Zr6RuAlC4 (space group No. 187) | SCAN+rVV10 (remark: doubtful: it includes the strain energy of another functional's geometry) | enthalpy of formation -0.8 eV atom⁻¹
NaLi3B2F10 (space group No. 12), under biaxial strain of +0.5% in the (001) plane | HISS | calculated minimum direct energy gap 10.88 eV | E_strain 0.157 meV/atom | mean in-plane stress (negative in compression) 0.433 GPa
monoclinic indium tantalate | SevenNet-l3i5 (machine-learned potential) | average volume per atom 13 Å^3/atom; vs experiment: volume 11.98 Å³/atom (diffraction)
Ca2Ga2O5 (space group Fmmm) | GGA-PBEsol | total (electronic + ionic) dielectric constant 13
Hf2InO (space group No. 160) | GGA-PBEsol | K0 141 GPa
CaZn3O4 (space group No. 221) | PBE0@PBE | calculated band gap 3.1 eV
Mg3Zr2 (space group No. 166), under biaxial strain of +1% in the (0001) plane | GGA-PBEsol | wavenumber of the lowest-lying optical phonon at the Brillouin zone centre (negative if imaginary) 64.65 cm-1
ordered GeAs0.75P0.25 (space group No. 107) | r²SCAN | density 5.750 g/cc | average nearest-neighbor distance ⟨dNN⟩ 2.458 Å | a 5.177 Å | c-axis length 11.77 Å | mean separation ⟨d⟩ between phosphorus and its 5 closest neighbors 2.578 Å | mean separation ⟨d⟩ between arsenic and its 5 closest neighbors 2.606 Å
In3Al2As3P2 (space group No. 8) | B3LYP | calculated band gap 1.9 eV
WTiSi2 (space group No. 99) | AM05 | enthalpy of formation -0.5 eV atom⁻¹
HgZnSeS (space group Cc), +2.4% uniaxial strain along [010] | GGA-PBEsol | average volume per atom 24 Å^3/atom
MoPdNi2Ge2 (space group No. 99) | SCAN (remark: doubtful: it includes the strain energy of another functional's geometry) | enthalpy of formation -0.3 eV atom⁻¹
RbAlPH (space group No. 186), under biaxial strain of +1.5% in the (0001) plane | DFT-LDA | wavenumber of the lowest-lying optical phonon at the Brillouin zone centre (negative if imaginary) 66.58 cm-1
BaNb2O6 (space group C2/m), -0.8% uniaxial strain along [001] | evGW0@PBEsol | calculated band gap 5.9 eV; vs experiment: unstrained BaNb2O6 (C2221): band gap 3.84 eV (powder, diffuse reflectance)
AuSn2In (space group No. 139), keeping the AuAg2In lattice | HSE | DOS near EF (about ±0.2 eV) 0.324 states/eV per atom
Ba2CuPdGe6 (space group No. 38) | HSE | calculated band gap 0.0 eV
Zn3MoO6 (space group No. 148) | GGA-PBEsol (remark: without LO-TO splitting) | highest optical phonon frequency at Γ 794 cm-1
Ti4CuInN2 (space group No. 187) | r²SCAN | phonon-limited basal-plane resistivity at room temperature 49.59 μΩ cm | phonon-limited electrical resistivity ρc at room temperature 117.7 μΩ cm | λe-ph 0.595 | conduction-electron mean free path at room temperature 3.552 nm
In3Al4P7 (space group No. 160), keeping the In3Al4As7 lattice | GGA-PBEsol | wavenumber of the lowest-lying optical phonon at the Brillouin zone centre (negative if imaginary) 38.15 cm-1
Cs2AuI (space group R3m) | rSCAN (remark: doubtful: it includes the strain energy of another functional's geometry) | enthalpy of formation -1.0 eV atom⁻¹
TiRh2Ge2 (space group No. 139), under biaxial strain of +2% in the (001) plane | r2SCAN+rVV10 | DOS near EF (about ±0.2 eV) 0.606 states/eV per atom
Sc3Pt2Al (space group No. 71), under biaxial strain of -3% in the (001) plane | GGA-PBEsol (remark: without LO-TO splitting) | highest optical phonon frequency at Γ 408 cm-1
ordered In0.25Al0.75Sb (space group No. 25), uniaxial [100] strain of -0.8% | vdW-DF2 | average volume per atom 34 Å^3/atom
Mg3HgO4 (space group P4/nmm) | GGA-PBEsol | DOS near EF (about ±0.4 eV) 0.043 states/eV per atom | Voigt–Reuss–Hill shear modulus 60.26 GPa | polycrystalline Young's modulus (Hill) 158.5 GPa | second-order elastic constant C11 268.5 GPa | second-order elastic constant C12 94.89 GPa | second-order elastic constant C13 101.4 GPa